| Formula | Space group | System | observed | Method | Remark | Result |
|---|---|---|---|---|---|---|
| ordered Ta3Al0.5Ga0.5 | P-4m2 | - | - | DFT-r2SCAN | - | enthalpy of formation -0.1 eV atom⁻¹ |
| La2Te2S | R-3m | - | - | TASK | - | calculated smallest direct gap 2.200 eV |
| ScVCr2O6 | R3 | - | - | MS-PBEl | not the ground state; doubtful: it includes the strain energy of another functional's geometry | enthalpy of formation -2.5 eV atom⁻¹ |
| gamma-TaNO | - | (100) plane strained biaxially by +1.6% | - | MACE-MPA-0 (machine-learned potential) | - | strain energy per atom 6.889 meV/atom; avg. in-plane stress (+ = tension) 4.958 GPa |
| Zr8Au2GaPd | P422 | - | - | DFT-PBEsol | - | electronic density of states near the Fermi level (within about 0.4 eV) 1.224 states/eV per atom |
| Fe2CoB2 | Immm | - | - | DFT (LDA) | - | total magnetic moment per atom 0.7 μ_B/atom |
| YFeGa | P4/nmm | - | - | MS0 | - | calculated band gap 0.0 eV |
| anti-ThCr2Si2-type Er2BiO2 | - | pressure: 2.5 GPa | - | DFT-PBEsol | - | V/N 19 Å^3/atom |
| Fe3Pb | P63/mmc | - | - | DFT-r2SCAN | - | total magnetic moment per atom 2.1 μ_B/atom |
| Ti5W4 | P-3m1 | - | - | PET-OMat-S (machine-learned potential) | without LO-TO splitting | highest optical phonon frequency at Γ 236 cm⁻¹ |
| Ta8V | I4/mmm | - | - | r2SCAN-L | - | electronic density of states near the Fermi level (within about 0.2 eV) 1.385 states/eV per atom |
| VNi2Al | P4/mmm | (001) plane strained biaxially by +2%, remaining dimensions unchanged | - | MS-PBEl | - | electronic density of states near the Fermi level (within about 0.2 eV) 0.958 states/eV per atom; ⟨v_F⟩ 3.119 10⁵ m/s; strain energy per atom 11.45 meV/atom; avg. in-plane stress (+ = tension) 7.015 GPa |
| C10H10Fe | P21/c | at 2 GPa | - | r2SCAN+D3(BJ) | - | V/N 8 Å^3/atom |
| MnAg7 | I4/mmm | - | - | MS-PBEl | doubtful: it includes the strain energy of another functional's geometry | enthalpy of formation 0.0 eV atom⁻¹ |
| HfMo3C2N2 | C2/m | - | - | DFT-HSE06 | - | V/N 11 Å^3/atom |
| La2V2B3 | C2/m | - | - | DFT-r2SCAN | - | enthalpy of formation -0.1 eV atom⁻¹ |
| Ba2GaSn2 | Cmc21 | - | - | DFT-r2SCAN | - | enthalpy of formation -0.6 eV atom⁻¹ |
| TiCoGe | P63mc | - | - | MACE-MPA-0 (machine-learned potential) | - | θ_D^el 413.1 K |
| MoRu2Co | Pmm2 | - | - | SevenNet-l3i5 (machine-learned potential) | - | Voigt–Reuss–Hill shear modulus 76.12 GPa; Young's modulus (Voigt–Reuss–Hill average) 208.6 GPa; Voigt-Reuss-Hill Poisson ratio ν_VRH 0.370; aggregate compressional wave velocity V_P 5.809 km/s; speed of sound (shear waves, polycrystal) 2.640 km/s; θ_D^el 371.5 K |
| Ta5S8 | C2/m | pressure: 4.5 GPa | - | r2SCAN+D3(BJ) | - | V/N 17 Å^3/atom |
| chalcostibite CuSbS2 | Pnma | -1.2% uniaxial strain along [010] | - | DFT-PBEsol | - | orientationally averaged effective hole mass (harmonic average) 2.461 m_0; strain energy per atom 0.823 meV/atom; σ_uniaxial (tensile > 0) -1.031 GPa |
| BC8 Si | - | uniaxial [001] strain of +1.2% | unstrained Si (Ia-3): volume = 18.26 Å³/atom (diffraction) | PET-MAD-S 1.6 (machine-learned potential) | - | V/N 18 Å^3/atom |
| Ga2Sn4BiAs | Aem2 | - | - | DFT-r2SCAN | - | bulk modulus B_0 45 GPa |
| TiMnIrPt | Pmmm | - | - | DFT-r2SCAN | doubtful | bulk modulus B_0 214 GPa |